ordered Sr0.75Ca0.25O [#221], S_{O} center (next to 6 Sr), 1 in every 16 substituted by SevenNet-0 (machine-learned potential) -> ΔE_sub 3.0 eV
D024 TiPt3 [#194], Lu_{Ti} center (site 2 of 2), 1 in every 8 substituted by r2SCAN -> electronic DOS in a window of about ±0.4 eV centered on the Fermi energy 0.439 states/eV per atom
H2 Hf2 Pd1 [#139], V_{Hf}[0] center, calculated in a cell of 25 atoms by optB88-vdW -> electronic DOS in a window of about ±0.4 eV centered on the Fermi energy 0.545 states/eV per atom
NaAgN2O4 [Fdd2], (100) surface, 5.8 Å film by r2SCAN (remark: doubtful: the cells may differ in a second way, such as a distortion that only some of them made, so their differences needn't come from the stated change) -> ionization potential 6.1 eV
S2 Sb1 Sn1 Y4 [#10] by r2SCAN -> formation energy -1.7 eV per atom
MgMoN2 [P63/mmc], Te substituting for Mo, 1 in 8 by BEEF-vdW (remark: doubtful: it includes the strain energy of another functional's geometry) -> ΔE_sub 7.7 eV
strontium nitride hydride (Sr2NH) [#164] by PBEsol (remark: doubtful) -> static dielectric constant ε_0 15
Pt1 Se2 Te2 Zr1 [#164] by r2SCAN -> electronic DOS in a window of about ±0.4 eV centered on the Fermi energy 0.285 states/eV per atom
ordered Mg0.5Zn0.5Hf2 [#123], (101) surface, 12.2 Å thick layer by HSEsol (remark: doubtful: it includes the strain energy of another functional's geometry) -> surface energy per unit area 2.0 J/m^2
C3 Nb2 Ti1 [#12], (010) surface, 14.0 Å thick layer by HSE06 -> electronic DOS in a window of about ±0.2 eV centered on the Fermi energy 0.280 states/eV per atom
Cu2 La1 P2 [#129] by PBEsol -> formation energy -0.8 eV per atom
Br3 Cd1 Cl1 Na2 [#38] by PBEsol -> average electron effective mass 0.38 m₀
BaPdSn [P213] by MS-PBEl -> electronic DOS in a window of about ±0.4 eV centered on the Fermi energy 0.361 states/eV per atom
ordered Co2Si0.5Ge0.5 [#26] by PBEsol -> electronic DOS in a window of about ±0.4 eV centered on the Fermi energy 1.072 states/eV per atom, spin polarisation in the vicinity of the Fermi level -8.05 %, largest on-site spin moment 0.389 μ_B
lead dioxide (PbO2) [#12], (100) surface, 7.8 Å thick layer by MACE-MPA-0 (machine-learned potential) -> surface energy per unit area 0.6 J/m^2
Mo1 O4 Sr2 [#69] by r2SCAN -> computed band gap E_g 0.0 eV [experiment: Mo1 O4 Sr2 (I4/mmm): band gap 0 eV (a metal, no gap)]